Task: estimate the PET-OMat-S (machine-learned potential) result for Cs2WI6 (space group Fm-3m) (remark: without LO-TO splitting).
Answer: highest Γ-point phonon frequency 150 1/cm

Task: estimate the r2SCAN+rVV10 result for FeWS2Se2 (space group C2/m).
Answer: average nearest-neighbor distance at the 6-coordinate Fe site 2.454 angstrom

Task: estimate the PBEsol+D3(BJ) result for Li3ClI2 (space group Imm2).
Answer: ΔHf -1.67 eV/atom

Task: estimate the HSE06 result for Mg6SSeTe4 (space group P3m1) (sheared by +2.25% between the [0001] and [11-20] axes).
Answer: calculated lowest direct bandgap 2.649 eV, mh* (harmonic average over directions) 0.574 m0, strain energy Es 0.601 meV/atom and shearing stress 0.280 GPa

Q: What does r2SCAN give for CaV2O4 (space group Pnma)?
A: The lattice parameter along the a axis is 9.289 angstrom, the unit cell dimension b is 2.958 angstrom, the c-axis length is 10.72 angstrom, the density ρ is 4.642 g/cc and the average nearest-neighbor distance ⟨dNN⟩ is 2.056 angstrom.
As measured, it has a = 9.2, b = 3.01, c = 10.66 Å (diffraction, on the paper's own axes).

Task: estimate the LDA result for Na3InCl6 (space group R3) (at 1 gigapascals).
Answer: calculated lowest direct bandgap 3.517 eV

Task: estimate the HISS+SOC result for PdPt3In4 (space group Im-3m).
Answer: DOS near EF (about ±0.2 eV) 0.278 states/eV per atom

Q: What does PBEsol give for C15 EuRh2 (-2.4% (001) biaxial strain)?
A: The density ρ is 11.46 g/cc, the average nearest-neighbor distance ⟨dNN⟩ is 2.744 angstrom, the shortest Eu–neighbor distance in the first coordination shell is 3.053 angstrom, the longest Eu–neighbour distance in the first coordination sphere is 3.231 angstrom and the strain perpendicular to the (001) plane is 2.902 %.

Q: What does PBEsol give for trirutile WV2O6 (+0.75% strain applied along the [100] axis)?
A: The average volume per atom is 10.2 Å^3/atom.
In experiments on unstrained WV2O6 (P42/mnm), the volume is 10.55 Å³/atom (diffraction).

Task: estimate the PET-OMAD-S (machine-learned potential) result for Ni3Ti-type TiPt3 (+0.5% (10-10) biaxial strain).
Answer: strain energy Es 1.012 meV/atom and average in-plane stress (tensile positive) 2.168 GPa

Q: What does PET-OMat-S (machine-learned potential) give for Sr2NiPdTe4 (space group C2/m) (remark: without LO-TO splitting)?
A: The highest Γ-point phonon frequency is 230 1/cm.

Q: What does PBEsol give for Ti2GaC MAX phase?
A: The average volume per atom is 13.4 Å^3/atom.

Task: estimate the LC-ωPBE result for KCdFBrCl (space group Pm) (Pm atomic arrangement with 43% mixed pairs) (remark: doubtful: it includes the strain energy of another functional's geometry).
Answer: energy per atom referenced to the Pm-ordered phase with 57% unlike pairs 1.065 meV/atom

Q: What does r2SCAN+rVV10 give for Mo3PbO8 (space group Immm)?
A: The DOS near EF (about ±0.4 eV) is 0.274 states/eV per atom, the spin polarisation near the Fermi level is 80.96 % and the maximum spin magnetic moment on a single atom is 1.532 μB.

Task: estimate the LDA result for NpN (space group P6_3mc).
Answer: ΔHf -0.68 eV/atom
In the lab, NpN (Fm-3m) shows a formation enthalpy of -305 kJ/mol (298.15 K, assessed value, from vaporisation data near 2000 K, vapour pressure measurements).

Task: estimate the PBEsol result for CaZrO3 (space group P4/mbm).
Answer: GH 93.67 GPa, polycrystalline Young's modulus (Hill) 234.9 GPa, C11 236.3 GPa, C12 108.9 GPa and C13 91.13 GPa
Experiment gives CaZrO3 (Pnma) a Young's modulus of 180 GPa (ceramic).

Task: estimate the HSE06 result for monoclinic ZrO2 (sheared by +3% between the [010] and [100] axes) (remark: doubtful).
Answer: mh* (harmonic average over directions) 2.473 m0

Q: What does r2SCAN give for Y2Ru2O7 pyrochlore?
A: The lattice parameter along the a axis is 10.16 angstrom, the density ρ is 6.226 g/cc, the average nearest-neighbor distance ⟨dNN⟩ is 2.057 angstrom, the shortest O–neighbor distance in the first coordination shell is 2.003 angstrom and the longest O–neighbour distance in the first coordination sphere is 2.200 angstrom.
When it is measured, a = 10.143 Å (pyrochlore, neutron powder diffraction).

Q: What does r2SCAN give for YRu (space group P6_3/mmc)?
A: The DOS near EF (about ±0.2 eV) is 0.399 states/eV per atom and the average electron speed at the Fermi level is 6.861 10⁵ m/s.

Task: estimate the optB88-vdW result for Ti2CoAu (space group P4/mmm).
Answer: net magnetization 0.20 μB per atom

Task: estimate the PET-OMAD-S (machine-learned potential) result for InAl3N2As2 (space group Cmm2) (remark: doubtful: it relaxed to a cell whose proportions differ from the given one's by over 8%).
Answer: incompressibility 101 GPa

Task: estimate the rVV10 result for CH8N4O4Se (space group P-1) (on the lattice of CH8N4O4S).
Answer: calculated lowest direct bandgap 3.693 eV

Q: What does WC give for rock-salt HfN (space group Fm-3m)?
A: The DOS near EF (about ±0.2 eV) is 0.302 states/eV per atom and the average electron speed at the Fermi level is 10.96 10⁵ m/s.

Q: What does B3PW91 give for trirutile ZnTa2O6 (+1.5% (100) biaxial strain)?
A: The energy at which optical absorption first reaches 10 per micrometre is 5.187 eV, the optical reflectivity at a wavelength of 589 nm is 13.86 %, the real refractive index (589 nm) is 2.186, the 589 nm extinction coefficient is 0.000, the real refractive index (193 nm) is 2.857 and the 193 nm extinction coefficient is 1.399.